Task: estimate the DFT (PBE) result for Ga3P2N (Cc, No. 9).
Answer: cell volume per atom 17.3 Å³ per atom

Task: estimate the DFT (LDA) result for orthorhombic perovskite potassium niobate (uniaxially strained by +2% along [100]).
Answer: energy relative to the unstrained structure 5.732 meV per atom and stress along the uniaxial loading direction (positive for tension) 7.257 GPa

Task: estimate the DFT (LDA) result for Sb2Al3As5 (R3m, No. 160).
Answer: formation energy from the elements -0.12 eV per atom

Task: estimate the vdW-DF result for 1T-RhTe2 (P-3m1) (remark: doubtful: it relaxed to a cell whose proportions differ from the given one's by over 8%).
Answer: density of electronic states g(E) within roughly 0.2 eV on either side of the Fermi level 0.636 states/eV per atom

Q: What does DFT (PBE) give for Pt3PdSi4 (Pm) (+0.75% uniaxial strain along [100])?
A: The density of electronic states g(E) within roughly 0.2 eV on either side of the Fermi level is 0.237 states/eV per atom.

Task: estimate the PET-OMat-S (machine-learned potential) result for Lu2AlAs3 (P-6m2, No. 187).
Answer: cell volume per atom 22.2 Å³ per atom

Task: estimate the DFT (r2SCAN) result for MnAl2Te4 (Fmm2, No. 42) (biaxially strained by -2.4% in the (001) plane).
Answer: calculated band-gap energy 0.82 eV

Task: estimate the PET-OMAD-S (machine-learned potential) result for Ti2Nb2CN3 (Pmmm, No. 47) (biaxially strained by -1% in the (100) plane).
Answer: energy relative to the unstrained structure 3.290 meV per atom and average in-plane stress (tensile positive) -5.317 GPa

Q: What does DFT (PBEsol) give for BiPFe2O6 (R3m, No. 160) (FM state)?
A: The cell volume per atom is 12.0 Å³ per atom.

Q: What does DFT (LDA) give for ordered GaP0.5As0.25Sb0.25 (Cm, No. 8)?
A: The calculated band-gap energy is 0.00 eV.

Q: What does MACE-MPA-0 (machine-learned potential) give for Ga2AlP3 (I-4m2, No. 119) (biaxially strained by +1.5% in the (001) plane)?
A: The cell volume per atom is 21.1 Å³ per atom.

Task: estimate the SevenNet-l3i5 (machine-learned potential) result for Ba2ScNbO6 (P4/mmm, No. 123).
Answer: cell volume per atom 14.6 Å³ per atom

Q: What does MACE-MPA-0 (machine-learned potential) give for ScTaO4 (scandium tantalate) (Cmmm, No. 65) (biaxially strained by -2% in the (100) plane)?
A: The cell volume per atom is 11.8 Å³ per atom.

Task: estimate the WC result for Hf3W3Zr2C4 (P3m1, No. 156).
Answer: density of electronic states g(E) within roughly 0.4 eV on either side of the Fermi level 0.655 states/eV per atom

Task: estimate the DFT (LDA) result for α-NiS (P63/mmc) (+3.6% biaxial strain in the (0001) plane).
Answer: lowest optical-branch frequency at the BZ center (negative for an imaginary mode) -39.16 cm^-1

Task: estimate the CHGNet 0.3.0 (machine-learned potential) result for ordered Ge0.25Si0.75 (P3m1, No. 156).
Answer: cell volume per atom 21.2 Å³ per atom

Task: estimate the DFT (PBE) result for MgNb2O6 (magnesium niobate) (P-42_1m, No. 113) (uniaxially strained by +0.75% along [110]).
Answer: cell parameter a 4.778 angstrom, lattice constant c 9.349 angstrom, calculated density 4.764 g/cm3, average nearest-neighbor distance 1.937 angstrom, distance from oxygen to the closest atom in its first coordination shell 1.835 angstrom and largest O–ligand distance in the first coordination shell 2.240 angstrom
In experiments on unstrained MgNb2O6 (magnocolumbite, Pbcn), the density is 4.99 g/cm³.

Q: What does WC give for CuSeS (Pca2_1, No. 29)?
A: The formation energy from the elements is -0.17 eV per atom.

Task: estimate the MACE-MPA-0 (machine-learned potential) result for Bi2TiFeO6 (Amm2, No. 38) (remark: without LO-TO splitting).
Answer: highest Γ-point phonon frequency 701 cm^-1

Q: What does DFT (r2SCAN) give for HfVO4 (Pc, No. 7)?
A: The largest single-site spin moment (m_max) is 1.017 Bohr magnetons.

Q: What does DFT (PBEsol) give for Zr2GeSiO8 (I-4)?
A: The electron effective mass is 1.60 m_e.

Q: What does LAK give for Y3Al2BN6 (P3m1)?
A: The calculated band-gap energy is 2.14 eV.

Task: estimate the HSE06@PBE result for InGa5P3As3 (Pm, No. 6) (uniaxially strained by -3% along [100]).
Answer: calculated minimum vertical band gap 1.556 eV

Q: What does PET-OMAD-S (machine-learned potential) give for ordered Ta0.25Nb0.75P (Pmm2, No. 25)?
A: The bulk modulus K is 183 GPa.

Q: What does DFT (PBEsol) give for RuW2NbO8 (Cmmm) (at 6 GPa)?
A: The largest Ru–ligand distance in the first coordination shell is 2.032 angstrom and the volumetric change is -2.022 %.

Q: What does DFT (PBE) give for trigonal selenium (remark: doubtful: it relaxed to a cell whose proportions differ from the given one's by over 8%)?
A: The modulus of rigidity (Hill average) is 6.42 GPa, the VRH Young's modulus is 15.72 GPa, the c11 is 7.67 GPa, the c12 is 2.53 GPa and the c13 is 9.34 GPa.
As measured, it has a shear modulus of 6.46 GPa (gray), a Young's modulus of 23.4 GPa (trigonal, isotropic value calculated from elastic data), a C11 of 19.8 GPa (at room temperature, on a single crystal), a C12 of 6.6 GPa (at room temperature, on a single crystal) and a C13 of 26.2 GPa (hexagonal, single crystal, 300 K).

Task: estimate the MS2 result for BaSrOSe (P4/mmm) (at 2 GPa).
Answer: calculated minimum vertical band gap 1.931 eV

Task: estimate the DFT (PBEsol) result for double perovskite strontium copper tellurate (biaxially strained by +2.4% in the (001) plane).
Answer: net spin moment 0.10 μB/atom

Task: estimate the DFT (PBE) result for Nb5N6 (P6_3/mcm, No. 193) (biaxially strained by -0.5% in the (10-10) plane).
Answer: density of electronic states g(E) within roughly 0.4 eV on either side of the Fermi level 0.291 states/eV per atom, energy relative to the unstrained structure 1.037 meV per atom and average in-plane stress (tensile positive) -2.780 GPa

Task: estimate the PET-OMat-S+D3(BJ) (machine-learned potential) result for NbAs (niobium arsenide) (I4_1md, No. 109) (uniaxially strained by -1.5% along [100]) (remark: without LO-TO splitting).
Answer: highest Γ-point phonon frequency 292 cm^-1
Measurements on NbAs (I41md) find a highest zone-centre phonon of 268 cm⁻¹ (at room temperature, by Raman spectroscopy, on a single crystal).

Task: estimate the SevenNet-l3i5 (machine-learned potential) result for VTaSi4 (Amm2) (remark: without LO-TO splitting).
Answer: highest Γ-point phonon frequency 454 cm^-1

Task: estimate the PBE+D3(BJ) result for HfPtSSe3 (P3m1).
Answer: cell volume per atom 22.0 Å³ per atom